Calculated properties

Cs2Pb2AsP [R3m], 1/1 superlattice by DFT-PBEsol → cell volume per atom 35.6 Å^3/atom
Mo2RhNi [Pmmn] by DFT-r2SCAN → cell volume per atom 13.7 Å^3/atom
Ti2Cu5Ni5 [Pmmm], 1/1 superlattice by DFT-HSE06 → cell volume per atom 11.8 Å^3/atom
Hf2Ti2PdCu [Cmm2], 2 + 2 superlattice by DFT-r2SCAN → cell volume per atom 17.3 Å^3/atom
Pd2S [P63/mmc] by optPBE-vdW → cell volume per atom 16.5 Å^3/atom
GeSeS [P-4m2], 2 + 2 superlattice by DFT (LDA) → cell volume per atom 22.2 Å^3/atom
1T-HfS2 [P-3m1] by rVV10 → cell volume per atom 22.7 Å^3/atom
Ni2CuSn [Amm2] by DFT-PBEsol → cell volume per atom 12.8 Å^3/atom [lab value: Ni2CuSn (Fm-3m): volume = 13.05 Å³/atom (diffraction)]
CeIrSi [I41md] by HSE12s → cell volume per atom 19.6 Å^3/atom [lab value: CeIrSi (P213): volume = 20.75 Å³/atom (diffraction)]
EuCuSeF [P4/nmm] by DFT-PBEsol → cell volume per atom 16.9 Å^3/atom [lab value: volume = 18.14 Å³/atom (diffraction)]
D019 trititanium aluminide by DFT-PBEsol → cell volume per atom 16.1 Å^3/atom [lab value: volume = 16.72 Å³/atom (300 K, diffraction)]
LaPtAuZn2 [P4/nmm] by PET-OMAD-S (machine-learned potential) (remark: doubtful: it relaxed to a cell whose proportions differ from the given one's by over 8%) → cell volume per atom 19.4 Å^3/atom
CsAlAsH [P3m1] by DFT (LDA) → cell volume per atom 23.3 Å^3/atom
Li2Au2SeS [C2/m], 2 + 2 superlattice by DFT-HSE06 → cell volume per atom 24.0 Å^3/atom
Rh2AlGa [R-3m], 4 + 4 superlattice by PET-MAD-S 1.6 (machine-learned potential) → cell volume per atom 13.3 Å^3/atom
TiCo3 [I4/mmm] by EAM (force field) → cell volume per atom 12.6 Å^3/atom [lab value: TiCo3 (Pm-3m): volume = 11.80 Å³/atom (diffraction)]